intermetallic WIrCu in P4/nmm, #129
functional: r2SCAN
formation enthalpy: -0.02 eV atom⁻¹

La2InTe (lanthanum indium telluride) in P4/mmm, #123
functional: PBEsol
V/N: 33.2 Å^3/atom

SrFePtP2 in I-4m2
functional: PBEsol
formation enthalpy: -0.81 eV atom⁻¹

SrAuSi (strontium gold silicide) in P63/mmc, #194
functional: PBEsol
V/N: 24.0 Å^3/atom

intermetallic MgNi2In in P63/mmc, #194
functional: PBEsol
V/N: 14.9 Å^3/atom

Sn4GeSi3 in Cm, #8
functional: r2SCAN
formation enthalpy: 0.12 eV atom⁻¹

Ruddlesden-Popper distrontium titanate
functional: PBEsol
V/N: 13.4 Å^3/atom
experiment: volume 13.58 Å³/atom (diffraction)

Hg2Zn5STe6 in R3m, #160
functional: PBEsol
remark: without LO-TO splitting
highest-frequency Γ mode without LO–TO splitting: 305 cm-1

TaTiHf3NbSi4 in Pm, #6
functional: PBEsol
formation enthalpy: -0.84 eV atom⁻¹

KSnH in Ama2, -1% biaxial strain in the (001) plane
functional: PET-OMAD-S (machine-learned potential)
V/N: 26.3 Å^3/atom

HfZrTiMnAl3 in P3m1, #156
functional: PBEsol+DMFT
maximum dynamically screened moment of a d shell in the paramagnetic state: 2.195 μ_B
instantaneous d-shell moment (maximum over sites): 2.858 μ_B

Cs2BaCd2Se4 (cesium barium cadmium selenide) in C2/m, #12, +2.4% uniaxial strain along [100]
functional: PBEsol
theoretical direct gap E_g,dir: 1.451 eV